Compound & Space group & Case & measured & Theory & Result \\
\hline
MoV$_{3}$NbTi & R3m, #160 & spin-orbit: if heavy & - & r2SCAN with the coupling to phonons & Sommerfeld coefficient γ in r2SCAN, with any correction for spin-orbit coupling 35.19 mJ/(mol K²) \\
Be$_{2}$AcSmO$_{5}$ & Cc, #9 & - & - & r2SCAN, of the electrons alone, at long wavelengths & birefringence 0.056; refractive index 2.007 \\
PaSr$_{2}$P$_{3}$ & C2/m, #12 & - & - & r2SCAN meta-GGA & bulk modulus 65 GPa \\
6H-GaP & - & - & GaP (F-43m): volume = 20.24 Å³/atom (diffraction) & r2SCANh & volume 20 Å³/atom \\